Simulation summary

According to DFT-r2SCAN, trigonal Ba2Rh (P-3m1, no. 164) (lattice fixed to that of Ba2Au) (remark: without LO-TO splitting) has a highest phonon wavenumber at q = 0 (without LO–TO splitting) of 91 cm-1.

At the revTPSS level, BaAg2Te2 (I4/mmm) shows a cell volume per atom of 28.4 Å³/atom.

At the PBEsol+DMFT level, monoclinic CaFeOS (P2_1, no. 4) (+1.2% (100) biaxial strain) shows a computed bandgap of 2.08 eV. When unstrained CaFeOS (polar hexagonal layered, CaZnOS type, P63mc) is measured, the band gap is 1.43 eV (powder, diffuse reflectance UV-visible spectroscopy).

At the DFT-r2SCAN level, chalcopyrite ZnSiP2 (I-42d) (+1% biaxial strain in the (100) plane) shows a cell volume per atom of 19.1 Å³/atom.

At the DFT-PBEsol level, cubic Ir7In (Fm-3m, no. 225) shows an isotropic Poisson ratio (VRH) of 0.266, a longitudinal wave velocity of the polycrystalline aggregate of 5.290 km s⁻¹, a S-wave velocity of the polycrystalline material of 2.988 km s⁻¹ and a θD from elastic constants of 405.2 K.

According to PET-OMAD-S (machine-learned potential), Sr2Mg3CdIn2Sn2 (C2) has a Voigt–Reuss–Hill shear modulus of 22.09 GPa, a Hill Young's modulus EH of 55.91 GPa, an ω_max(Γ) of the simulation cell of 241.1 cm-1, an enthalpy of mixing ΔH_mix from the I4mm end members SrMg2InSn and SrCd2InSn of -6.619 meV atom⁻¹, an isotropic Poisson ratio (VRH) of 0.265 and a longitudinal wave velocity of the polycrystalline aggregate of 3.688 km s⁻¹.

At the DFT-PBEsol level, Fr2K2Br3Cl (Pm) shows a Voigt–Reuss–Hill shear modulus of 6.62 GPa, a Hill Young's modulus EH of 17.11 GPa, an ω_max(Γ) of the simulation cell of 123.0 cm-1, an enthalpy of mixing ΔH_mix from the R-3m end members FrKCl2 and FrKBr2 of 3.085 meV atom⁻¹, an isotropic Poisson ratio (VRH) of 0.293 and a longitudinal wave velocity of the polycrystalline aggregate of 2.347 km s⁻¹.

According to DFT (LDA), orthorhombic BaSi2 has a computed min. direct gap of 0.875 eV. In experiments on BaSi2 (Pnma), the smallest direct gap is 1.39 eV (film, 500 nm, 295 K, direct absorption edge from photocurrent spectrum).